| Compound | Space group | Method | V/N [Å³/atom] | experiment |
|---|---|---|---|---|
| NaSe | P63/mmc | r²SCAN | 25 | - |
| Sr2MoH2 | Fmmm | MACE-MPA-0 (machine-learned potential) | 23 | - |
| NiAg2SnTe4 | I-42m | r²SCAN | 30 | - |
| zincblende CdS | - | r²SCAN | 25 | volume = 24.81 Å³/atom (diffraction) |